- GeSn2SiO8 (C2/m), on the lattice of HfSn2SiO8: r²SCAN computed energy band gap 0.96 eV
- Ta2La3N3O4 (I-4m2), [110] axis strained uniaxially by -1.5%: PET-OMat-S (machine-learned potential) strain energy 1.381 meV atom⁻¹, uniaxial stress (+ tensile, − compressive) -2.034 GPa
- Si3C (R3m), pressure: 20 GPa: GGA-PBEsol volume 11.9 Å3/atom
- CdSnO2 (P4mm), in the SnMgO2 lattice: LDA computed energy band gap 0.43 eV
- TiSiC2 (R3m), +0.8% uniaxial strain along [0001]: GGA-PBEsol a 3.163 Å, c-axis lattice parameter 16.11 Å, theoretical density 3.566 g/cm^3, ⟨d_NN⟩ 1.932 Å, minimum first-shell distance around C 1.909 Å, largest C–ligand distance in the first coordination shell 2.081 Å
- 3C-silicon carbide (F-43m): SCAN (remark: doubtful: it includes the strain energy of another functional's geometry) formation energy -0.34 eV/atom; vs experiment: formation enthalpy = -62.7 kJ/mol (3C, 298 K)
- CdZn2O3 (Imm2), +1.5% biaxial strain in the (100) plane, other dimensions held: GGA-PBE (remark: doubtful: the gap is so narrow that the bands may be crossed or inverted) computed energy band gap 0.11 eV
- WMo (Ama2): GGA-PBE volume 16.3 Å3/atom
- B20 manganese monosilicide (P213), biaxial ε_∥ = -0.5%, (001) plane: GGA-PBEsol theoretical density 6.213 g/cm^3, ⟨d_NN⟩ 2.255 Å, minimum first-shell distance around Si 2.255 Å, largest Si–ligand distance in the first coordination shell 2.767 Å, out-of-plane strain ε_⊥ for the (001) orientation 0.323 %; vs experiment: unstrained MnSi (P213): density = 5.9 g/cm³ (given as specific gravity)
- Pb3ICl5, sheet: RPBE conduction-band effective mass 0.48 mₑ
- wurtzite AlN (P63mc), -2.4% biaxial strain in the (10-10) plane, other dimensions held: r²SCAN+D3(BJ) lowest zone-center optical phonon frequency (negative if imaginary) 248.7 1/cm, ε_∞ (isotropic average) 4.120; vs experiment: unstrained AlN (P63mc): electronic permittivity = 4.6
- silicon diselenide (P42/mnm): GGA-PBEsol formation energy -0.12 eV/atom; vs experiment: SiSe2 (Ibam): formation enthalpy = -180 kJ/mol (298 K, thermochemical tables)
- Al2GaAsSb2 (Imm2): mBJ directionally averaged hole effective mass (harmonic mean) 0.206 mₑ
- ZnPb2Pd (Pmm2): revPBE volume 24.9 Å3/atom
- VSiC2 (P3m1): PET-OMat-S (machine-learned potential) (remark: without LO-TO splitting) highest phonon wavenumber at q = 0 (without LO–TO splitting) 788 1/cm
- Pb2SSe (R-3m): MACE-MPA-0 (machine-learned potential) lowest zone-center optical phonon frequency (negative if imaginary) 37.55 1/cm
- Y2CuO4 (I4/mmm), at 4 GPa: MS2 computed energy band gap 0.00 eV
- BiCd2Ba2AsF2 (P4mm), biaxial ε_∥ = -0.5%, (001) plane: GGA-PBE out-of-plane strain ε_⊥ for the (001) orientation 0.577 %
- B2NP (R3m), (0001)-plane biaxial strain: +2%, cell clamped out of plane: GGA-PBEsol computed energy band gap 0.31 eV
- AlCa2Sb (Amm2): PET-OMAD-S (machine-learned potential) (remark: without LO-TO splitting) highest phonon wavenumber at q = 0 (without LO–TO splitting) 254 1/cm
- TaSbSe5 (I4mm): GGA-PBE formation energy 0.04 eV/atom
- NaH (Fm-3m), -0.5% biaxial strain in the (001) plane: LDA strain energy 0.153 meV atom⁻¹, mean in-plane stress σ_∥ (positive = tensile) -0.389 GPa
- Sn2HfTiO6 (Fm-3m), on the lattice of Pb2HfTiO6: GGA-PBEsol ⟨d_NN⟩ 2.143 Å, average distance from the Sn site to its 12 nearest neighbors 2.844 Å
- PbTiBa2O6 (P4/mmm), pressure: 2.5 GPa: GGA-PBE change in cell volume -1.891 %
- YScN2 (C2): PET-OMAD-S (machine-learned potential) lowest zone-center optical phonon frequency (negative if imaginary) 149.1 1/cm
- Y3Sc3GaN7 (R3m): GGA-PBE (remark: doubtful: the gap is so narrow that the bands may be inverted) conduction-band effective mass 0.28 mₑ
- Al4AgNi2Ru (P4/mmm): PET-OMat-S (machine-learned potential) (remark: without LO-TO splitting) highest phonon wavenumber at q = 0 (without LO–TO splitting) 339 1/cm
- ordered NiSi0.75Ge0.25 (Pm): LDA electronic density of states near the Fermi level (within about 0.2 eV) 0.300 states/eV per atom
- TiO2 (P42/nmc): B3LYP computed energy band gap 4.23 eV; vs experiment: TiO2 (phase not stated): band gap = 3.0 eV (bulk)
- ZnPbSeTe (R3m): GGA-PBE directionally averaged hole effective mass (harmonic mean) 0.600 mₑ
- SiC3 (P-6m2): PBE+D3(BJ) volume 12.3 Å3/atom
- ordered Cd0.5Zn0.5O (R3m), biaxial ε_∥ = +2%, (0001) plane: GGA-PBEsol lowest zone-center optical phonon frequency (negative if imaginary) 63.55 1/cm